First-principles data

zirconium(IV) silicate (ZrSiO4) (C2), Ga substitutional on Si, dopant: Ga, 25% by r2SCAN meta-GGA → lattice constant a 10.08 Å, lattice constant b 4.113 Å, lattice constant c 9.903 Å, mean distance from the doped site to its 4 nearest neighbours 1.837 Å, change in volume per atom 4.811 %
Ti2CO (R-3m), N substitutional on C, substituted fraction x = 1/7 by DFT (PBEsol) → lattice constant a 3.000 Å, lattice constant c 14.99 Å, mean distance from the doped site to its 6 nearest neighbours 2.072 Å, change in volume per atom -0.458 %
TiHfSr2O6 (P4mm) by DFT (PBEsol) → lattice constant a 5.624 Å, lattice constant c 4.087 Å, density 6.391 g/cm³, mean distance to the nearest neighbour 2.079 Å, mean distance from Sr to its 12 nearest neighbours 2.844 Å
AgPS3 (C2/m) by DFT (PBEsol) → lattice constant a 11.13 Å, lattice constant b 6.732 Å, lattice constant c 7.038 Å, density 3.757 g/cm³, mean distance to the nearest neighbour 2.150 Å, β of the conventional cell 128.0 °; vs expt.: a = 11.21, b = 6.998 Å (X-ray diffraction, on the paper's own axes)